Crystal, Symmetry, Functional, Result, lab value
Mg8In, #139, r2SCAN, shear modulus 23.8 GPa; Young modulus 60.1 GPa; ν 0.26; mass density 2.54 g/cm3; bulk modulus B 41.7 GPa; A^U 0.16, -
ordered Ba2NI0.2Cl0.8, #166, r²SCAN+rVV10, cell volume per atom 28 Å³/atom, -
Sc4CoNi2Pd, #166, r2SCAN, Vzz(Co) 1.22 ×10²¹ V/m²; electric field gradient asymmetry η at the cobalt nucleus 0.00; abs(CQ) for Co 12.4 MHz; maximum cobalt nuclear quadrupole resonance (NQR) frequency 2.65 MHz; Vzz(Ni) 0.33 ×10²¹ V/m²; electric field gradient asymmetry η at the nickel nucleus 0.00, -
Sc4Mg5In, #12, r2SCAN, PDOS(EF) of scandium 3d orbitals per eV per atom of Sc 1.24; PDOS(EF) of indium 5s orbitals per eV per atom of In 0.009; PDOS(EF) of indium 5p orbitals per eV per atom of In 0.24, -
Na2In2SiS6, Cc, r2SCAN, cell volume per atom 25 Å³/atom, "volume = 24.43 Å³/atom (293 K, diffraction)"
CrIr3, P63/mmc, r2SCAN, 400–700 nm absorption cross section per volume of a sphere in water in the small-particle limit 5.8 μm²/μm³; 700–1350 nm absorption cross section per volume of a sphere in water in the small-particle limit 3.7 μm²/μm³, -
PaNp2O6, #71, r²SCAN+U, density of states at the Fermi level 0.27 per eV per atom, -
Hf2Ni2Cu, #71, r2SCAN, interband contribution to ε2 at 3 eV 14; interband contribution to ε2 at 5 eV 7.9, -
CuPtTe4, P2/m, r²SCAN+rVV10, "lightness (L*) 87; CIELAB a* (+ red, − green) 0.00; b* 2; chroma in the CIE L*a*b* colour space 2", -
YCo4Si, #187, r2SCAN, d ln M/d ln V 1.04; bulk modulus B 148 GPa, -
NiH, Fm-3m, r2SCAN, mean net atomic charge of Ni from Bader analysis 0.25 e; mean net atomic charge of H from Bader analysis -0.25 e, -
Pd2OF2, #141, r²SCAN shifted to the HSE06 gap, refractive index in the long-wavelength limit 2.00; high-frequency dielectric constant 4.00; index of refraction at 589 nm 2.15; Δn(λ → ∞) 0.245; Δn at 589 nm 0.321; Abbe coefficient 7.1, -
Sc2Ni2Rh4C, #139, r2SCAN, spectral reflectance R(λ) at 450 nm 52 %; spectral reflectance R(λ) at 550 nm 56 %; spectral reflectance R(λ) at 633 nm 57 %; spectral reflectance R(λ) at 650 nm 57 %, -
NbTcP, Pnma, r2SCAN, PDOS(EF) of niobium 4d orbitals per eV per atom of Nb 0.83; PDOS(EF) of technetium 4d orbitals per eV per atom of Tc 0.98; PDOS(EF) of phosphorus 3p orbitals per eV per atom of P 0.077, -
C15H22O2, #4, r²SCAN+rVV10, formation energy from the elements -0.2 eV atom⁻¹, -
CuSnOS, P4/nmm, r²SCAN+rVV10, cell volume per atom 20 Å³/atom, -
Pd4AlSi, #62, r2SCAN, unscreened intraband plasma energy 4.22 eV; smallest principal value of unscreened ħω_p 3.57 eV; lowest plasmon energy 16.69 eV; plasmonic quality factor −ε1/ε2 at 633 nm 0.02; solar energy absorption of an opaque layer 42 %; luminous transmittance of a 10 nm thick film 26 %, -
Cs3Ba2USe6, #12, r²SCAN+rVV10, cell volume per atom 37 Å³/atom, -
Ag3Au4, #139, r2SCAN, unscreened intraband plasma energy 7.93 eV; smallest principal value of unscreened ħω_p 7.87 eV; plasmonic quality factor −ε1/ε2 at 633 nm 4.0; solar energy absorption of an opaque layer 18 %; luminous transmittance of a 10 nm thick film 54 %; hyperbolic window width 0.00 eV, -
Ag9Ge2O8I, C2/m, r2SCAN, stiffness coefficient c44 13.9 GPa; stiffness coefficient c55 10.3 GPa; stiffness coefficient c66 10.5 GPa; stiffness coefficient c15 -0.6 GPa; stiffness coefficient c25 1.1 GPa; stiffness coefficient c35 -1.8 GPa, -
ordered NaBa0.5Ca0.5Br3, #146, HSE06, computed band gap Eg 5.7 eV, -
Lu2Ni2In, Cmmm, r2SCAN, mean net atomic charge of Lu from Bader analysis 1.51 e; mean net atomic charge of Ni from Bader analysis -1.09 e; mean net atomic charge of In from Bader analysis -0.84 e, -
CaYAu2In4, #38, r2SCAN, cell volume per atom 23 Å³/atom, -
Fe5CoRh2, #139, r2SCAN, "resistivity × MFP, worst axis 20.4 ×10⁻¹⁶ Ω m²; spin polarization of the current 77 %", -
cubic double perovskite NaBa2OsO6, -, r2SCAN, average spin moment per Os atom including induced moments 0.98 Bohr magnetons, -
YPtSn2, #129, r2SCAN, per-atom electron population of the occupied Sn(5p) states 2.7; occupied Sn 5p band centre relative to EF -3.49 eV, -
K2Ru3O8, #12, r2SCAN, net spin moment 0.0 μB per atom, -
NiPt3B2, #12, r2SCAN, unscreened intraband plasma energy 5.58 eV; smallest principal value of unscreened ħω_p 5.40 eV; lowest plasmon energy 21.03 eV; plasmonic quality factor −ε1/ε2 at 633 nm 0.25; solar energy absorption of an opaque layer 39 %; luminous transmittance of a 10 nm thick film 28 %, -
RbLiBi2Mo4O16, C2/c, r2SCAN, cell volume per atom 14 Å³/atom, volume = 14.03 Å³/atom (diffraction)
Mg3NiAl3Si2, P-62m, r2SCAN, 400–700 nm absorption cross section per volume of a sphere in water in the small-particle limit 9.1 μm²/μm³; 700–1350 nm absorption cross section per volume of a sphere in water in the small-particle limit 2.9 μm²/μm³, -
Ca8PtZn2, #12, r2SCAN, spectral reflectance R(λ) at 450 nm 53 %; spectral reflectance R(λ) at 550 nm 59 %; spectral reflectance R(λ) at 633 nm 62 %; spectral reflectance R(λ) at 650 nm 63 %, -
Hf5Rh2In4, #55, r2SCAN, density of states at the Fermi level 0.24 per eV per atom, -